At the r2SCAN level, K3Na2Sr3Nb4Mo4O24 in No. 215 shows a bulk modulus of 194 GPa.
According to r2SCAN, MgMnSn in P4/nmm has a V/N of 20.9 Å³/atom.
At the r2SCAN level, ordered TiGe0.5Si0.5 in No. 11 shows a magnetization M of 0.00 μB/atom.
According to r2SCAN, Mg3ScN3 in No. 166 has a calculated minimum vertical gap between the valence and conduction bands of 1.32 eV.
According to r2SCAN+rVV10, the (0001) surface of Sb2Se2S in R-3m has an ionization potential of 5.41 eV.
At the r2SCAN+U level, AgNi3Fe2O4(BO3)2 in P21/c shows a V/N of 9.9 Å³/atom.
At the HSE06 level, Lu2Sc6CrN9 in R-3 shows an enthalpy of formation of -1.84 eV per atom.
At the r2SCAN+U level, titanium sesquioxide (Ti2O3) in No. 63 shows a V/N of 10.9 Å³/atom. As measured, Ti2O3 (R-3c) has a volume of 10.44 Å³/atom (diffraction).
At the r2SCANh level, BaMn2SbP in No. 107 shows a calculated minimum vertical gap between the valence and conduction bands of 1.02 eV and a crystallographic density D_x of 5.28 g/cm^3.
At the r2SCAN level, HP-bismuth trioxide shows a bulk modulus of 41 GPa. Measurements on it find a bulk modulus of 32.8 GPa (equation of state from high-pressure diffraction).
According to r2SCAN, Hf2GeO2 in No. 2 has a crystallographic density D_x of 10.54 g/cm^3, a ΔE vs. competing phases of 73 meV per atom, an E_coh of 6.94 eV per atom and a density of states at the Fermi level of 0.13 per eV per atom.
At the r2SCAN level, HfNi3 in P63/mmc shows a crystallographic density D_x of 11.70 g/cm^3, a ΔE vs. competing phases of 11 meV per atom, an E_coh of 5.57 eV per atom and a density of states at the Fermi level of 0.27 per eV per atom.
At the HSE06 level, tetrachlorosilane (SiCl4) in No. 60 shows a calculated minimum vertical gap between the valence and conduction bands of 7.10 eV.
According to r2SCAN+rVV10, AgBi2Te4 in No. 156 has a crystallographic density D_x of 7.82 g/cm^3, a ΔE vs. competing phases of 17 meV per atom, an E_coh of 2.80 eV per atom and a density of states at the Fermi level of 0.18 per eV per atom.
At the r2SCAN level, Ca4Lu2Mn3Al9 in C2 shows an enthalpy of formation of -0.32 eV per atom.
At the r2SCAN+rVV10 level, pyrite-type PtP2 in Pa-3 shows an enthalpy of formation of -0.80 eV per atom.
At the r2SCAN level, Co2PdIn2 in No. 139 shows a calculated band gap E_g of 0.00 eV.
At the r2SCAN+U level, SrMnO2(SO4) in No. 2 shows a crystallographic density D_x of 3.79 g/cm^3, a ΔE vs. competing phases of 78 meV per atom and a density of states at the Fermi level of 0.10 per eV per atom.
According to r2SCAN, with a whole hole, Fe4CoNiPd2Al8 in I4/mmm (element: Al, hole: whole) (remark: may be 1 to 2 eV off in a magnet with no gap) has a position of the first maximum in the first derivative of the full-core-hole Al K-edge XAS spectrum of 1559.4 eV, an energy of the first absorption maximum at the aluminum K edge in the full-core-hole (FCH) approximation of 1565.0 eV and a position of the most intense feature in the aluminum K-edge spectrum calculated with a full 1s hole of 1565.0 eV.
According to r2SCAN+rVV10, Tl2Re3Cl18 in No. 1 has a bulk modulus of 15 GPa.
At the r2SCAN+U level, NiMnSc2O6 in No. 146 shows a V/N of 10.5 Å³/atom.
At the r2SCAN+rVV10 level, YNbPd2Se5 in No. 123 shows a crystallographic density D_x of 7.28 g/cm^3, a ΔE vs. competing phases of 212 meV per atom, an E_coh of 4.61 eV per atom and a density of states at the Fermi level of 0.34 per eV per atom.
According to r2SCAN+rVV10, Cu3ZnTe4 in No. 156 has a calculated band gap E_g of 0.00 eV.
According to HSE06, cadmium selenide (CdSe) in No. 211 has a calculated minimum vertical gap between the valence and conduction bands of 1.50 eV and a calculated E_g (with SOC) of 1.49 eV. In the lab, CdSe (P63mc) shows a band gap of 1.7 eV (bulk). In the lab, CdSe (phase not stated) shows a band gap of 1.8 eV (300 K, direct; wurtzite or zinc blende not distinguished).